Q: What does r2SCAN+rVV10 give for In3AsSe2S (R3m)?
A: The average volume per atom is 26.7 Å³ per atom.

Task: estimate the r²SCAN result for PdHgCd2 intermetallic (I4/mmm, tetragonal).
Answer: average volume per atom 18.9 Å³ per atom

Task: estimate the r2SCAN+rVV10 result for BaMg2Si2 (barium magnesium silicide) (I4/mmm, tetragonal).
Answer: average volume per atom 23.6 Å³ per atom
As measured, it has a volume of 23.98 Å³/atom (diffraction).

Task: estimate the r²SCAN result for Ni3Pd3Si2P (P-62m, hexagonal).
Answer: average volume per atom 12.4 Å³ per atom

Task: estimate the r2SCAN+rVV10 result for AcAgSb2 (Imm2).
Answer: average volume per atom 28.3 Å³ per atom

Q: What does r²SCAN give for B2O3-I?
A: The average volume per atom is 9.1 Å³ per atom.
When it is measured, the volume is 9.05 Å³/atom (diffraction).

Q: What does r²SCAN give for CsLiBi2 intermetallic (R-3m, rhombohedral)?
A: The average volume per atom is 42.4 Å³ per atom.

Task: estimate the r²SCAN result for LaMgCd2 (Fm-3m).
Answer: average volume per atom 25.6 Å³ per atom

Task: estimate the GGA-PBE result for CoOsP6 (cobalt osmium phosphide) (C2/m, monoclinic).
Answer: average volume per atom 15.5 Å³ per atom

Q: What does r²SCAN give for full-Heusler LuPd2Pb?
A: The average volume per atom is 19.3 Å³ per atom.

Task: estimate the r2SCAN+rVV10 result for Mg2Ga2Se5 (magnesium gallium selenide) (P-3m1, trigonal).
Answer: average volume per atom 23.2 Å³ per atom

Task: estimate the GGA-PBEsol result for Sc2RhIr intermetallic (Fm-3m, cubic).
Answer: average volume per atom 16.2 Å³ per atom